Simulation summary

NiH2O2, sheet by DFT (PBEsol) -> magnetization M 0.40 μB per atom
Eu1 In2 Si2 in #99, +2.4% [001] uniaxial strain by WC -> magnetization M 1.38 μB per atom
Se4 Sn1 V1, 2D sheet by PBE+rVV10L -> magnetization M 0.16 μB per atom
B1 Gd1 Rh3 in #221, sheared by +3% between the [110] and [001] axes by DFT (PBEsol) -> magnetization M 1.40 μB per atom; vs lab value: unstrained B1 Gd1 Rh3 (cubic perovskite, Pm-3m): saturation moment per atom 1.384 μB (powder, in a saturating field, SQUID magnetometry)
Au3 Co2 in #166, fixed Co<sub>2</sub>Cu<sub>3</sub> cell by DFT (PBE) -> magnetization M 0.62 μB per atom
Li2FeZrF8 in I-4 by r2SCAN meta-GGA -> magnetization M 0.33 μB per atom
Co3 Fe1 Mn1 Ni3 in #99, ε<sub>biax</sub> = +0.75% in the (001) plane by DFT (PBEsol) -> magnetization M 1.36 μB per atom
Mo3Fe3Ge2 in Pmmm, -4.5% uniaxial strain along [100] by DFT-LDA (remark: doubtful) -> magnetization M 0.41 μB per atom
NiFe in R-3m by DFT (PBE) -> magnetization M 1.59 μB per atom; vs lab value: Fe0.5Ni0.5 (alloy, Fm-3m): saturation moment per atom 1.56 μB (single crystal, 300 K, disordered, volume magnetization)
In1 Mn3 Zn2 in #123 by DFT (PBE) -> magnetization M 1.50 μB per atom
Fe1 Ga1 Mn1 O4 in #74 by PBE+U -> magnetization M 0.00 μB per atom; vs lab value: Fe1 Ga1 Mn1 O4 (spinel, Fd-3m): saturation moment per atom 0.119 μB (quenched)
Li5 Mn5 Ni2 O12 in #5 by r2SCAN meta-GGA -> magnetization M 1.00 μB per atom